{"formula": "TiCa2Se4", "sg": "Cm, No. 8", "xc": "r2SCAN meta-GGA", "cell volume per atom [A^3/atom]": 25.8}
{"formula": "Fe4GeP3", "sg": "Pm, No. 6", "xc": "r2SCAN meta-GGA", "rigidity modulus [GPa]": 119, "modulus of elasticity in tension [GPa]": 284}
{"formula": "ZnSiN2 (zinc silicon nitride)", "sg": "I-42d, No. 122", "xc": "r2SCAN meta-GGA", "computed electronic band gap [eV]": 3.77}
{"formula": "Hf3YN5", "sg": "Cm, No. 8", "xc": "r2SCAN meta-GGA", "E_f [eV/atom]": -1.85}
{"formula": "SrScZrN3", "sg": "I4mm", "xc": "r2SCAN meta-GGA", "E_f [eV/atom]": -1.71}
{"formula": "CrP2O7", "sg": "P21", "xc": "r2SCAN+U", "cell volume per atom [A^3/atom]": 11.8}
{"formula": "Cs2AgSbCl6 double perovskite", "sg": "Fm-3m", "case": "(331) surface", "xc": "r2SCAN meta-GGA", "remark": "perhaps lowered by a distortion", "surface energy σ [J/m²]": 0.21}
{"formula": "Ti2CdY2S7", "sg": "C2/m, No. 12", "case": "double counting: fixed, bands: pbesol, kelvin: 600", "xc": "PBEsol+DMFT at 600 K with a fixed double counting, paramagnetic", "DMFT-calculated electronic gap of the paramagnet [eV]": 0.0, "m*/m_DFT from DMFT": 1.42, "Sommerfeld coefficient γ per formula unit from DMFT [mJ/(mol K²)]": 16.2, "maximum persistent local moment μ_loc (one Cartesian component, paramagnetic DMFT) [Bohr magnetons]": 0.35, "largest instantaneous local magnetic moment along one axis from DMFT [Bohr magnetons]": 1.54}
{"formula": "ScCuSrF6", "sg": "P-31c, No. 163", "xc": "r2SCAN meta-GGA", "cell volume per atom [A^3/atom]": 15.3}
{"formula": "Mg3NF3", "sg": "Pm-3m, No. 221", "xc": "r2SCAN meta-GGA", "E_f [eV/atom]": -2.81}
{"formula": "VO2", "sg": "Pmma", "xc": "r2SCAN+U", "cell volume per atom [A^3/atom]": 9.9, "experiment": "VO2 (P21/c): volume 9.79 Å³/atom (diffraction)"}
{"formula": "Ba3MgTe4", "sg": "P63/mmc", "xc": "r2SCAN meta-GGA", "magnetic moment per atom [μB/atom]": 0.00}
{"formula": "AuAgMgGe", "sg": "P6_3mc, No. 186", "xc": "the learned potential PET-MAD, at its own relaxed structure and not DFT's", "equilibrium volume predicted by a machine-learned interatomic potential [A^3/atom]": 18.51, "MLIP formation energy (MLIP-relaxed structures) [eV/atom]": -0.141, "machine-learned force field energy above the hull of competing phases at MLFF-optimised geometries [meV/atom]": 159}
{"formula": "WNbTe4", "sg": "P-1, No. 2", "xc": "r2SCAN meta-GGA", "E_f [eV/atom]": -0.31}
{"formula": "Cu2Y2O5", "sg": "Pnma, No. 62", "xc": "r2SCAN+U", "cell volume per atom [A^3/atom]": 13.8, "experiment": "volume 13.77 Å³/atom (diffraction)"}
{"formula": "Be2MnZrB2(11-20) surface", "sg": "P-3m1, No. 164", "xc": "r2SCAN meta-GGA", "surface energy σ [J/m²]": 2.52}
{"formula": "Ga3YN4", "sg": "Pmn2_1, No. 31", "xc": "r2SCAN meta-GGA", "E_f [eV/atom]": -0.84}
{"formula": "Mg2VO3", "sg": "C2/m", "xc": "r2SCAN+U", "maximum on-site magnetic moment [Bohr magnetons]": 2.19, "Js [T]": 0.00, "min(E_non-FM) − EFM [meV per magnetic atom]": -202}
{"formula": "ZnPdNa", "sg": "Amm2, No. 38", "xc": "r2SCAN meta-GGA", "mass density [g/cm³]": 4.99, "E_compound − E_competing phases [meV/atom]": 24, "cohesive energy Ec [eV/atom]": 2.59, "density of states at the Fermi level [per eV per atom]": 0.28}
{"formula": "Sc2BiO5", "sg": "Immm, No. 71", "xc": "r2SCAN+rVV10", "mass density [g/cm³]": 5.69, "E_compound − E_competing phases [meV/atom]": 229, "cohesive energy Ec [eV/atom]": 5.81, "density of states at the Fermi level [per eV per atom]": 0.16}
{"formula": "W2ScN5", "sg": "Cm, No. 8", "xc": "r2SCAN meta-GGA", "cell volume per atom [A^3/atom]": 13.9}
{"formula": "CdCl2-type manganous chloride", "xc": "r2SCAN+U+rVV10", "maximum on-site magnetic moment [Bohr magnetons]": 4.50, "Js [T]": 0.00, "min(E_non-FM) − EFM [meV per magnetic atom]": -1}
{"formula": "ZrMg2O4", "sg": "P2/c, No. 13", "xc": "r2SCAN meta-GGA", "mass density [g/cm³]": 4.47, "E_compound − E_competing phases [meV/atom]": 38, "cohesive energy Ec [eV/atom]": 6.19}
{"formula": "KNbMoO6", "sg": "Cc", "case": "(010) surface", "xc": "r2SCAN+rVV10", "surface energy σ [J/m²]": 1.01}
{"formula": "NbK4B3N6", "sg": "Im-3m, No. 229", "xc": "r2SCAN meta-GGA", "rigidity modulus [GPa]": 61, "modulus of elasticity in tension [GPa]": 154}
{"formula": "Bi2RhCo", "sg": "Pmm2, No. 25", "case": "double counting: fixed, bands: r2scan, kelvin: 600", "xc": "r2SCAN+DMFT at 600 K with a fixed double counting", "magnetic-ion character at the poorer band edge in DMFT, set to 0 if gapless or if a wide band determines the gap [%]": 0.00}
{"formula": "Fe7Mo2Ti4", "sg": "R-3m, No. 166", "xc": "r2SCAN meta-GGA", "rigidity modulus [GPa]": 87, "modulus of elasticity in tension [GPa]": 221}
{"formula": "ZnAuTi2Sb3", "sg": "Aem2, No. 39", "xc": "r2SCAN+rVV10", "E_f [eV/atom]": -0.37}
{"formula": "HfInSbS5", "sg": "P2_1/m, No. 11", "xc": "r2SCAN+rVV10", "computed electronic band gap [eV]": 1.77}
{"formula": "ThCrSiN", "sg": "P4/nmm", "xc": "r2SCAN meta-GGA", "cell volume per atom [A^3/atom]": 18.5}
{"formula": "V2Fe4BeSi", "sg": "P4/mmm", "case": "(001) surface, no spin", "xc": "r2SCAN meta-GGA", "surface energy σ [J/m²]": 3.96}
{"formula": "MnO2 (manganese(IV) oxide)", "sg": "I4/m, No. 87", "xc": "r2SCAN+U", "magnetic moment per atom [μB/atom]": 0.00}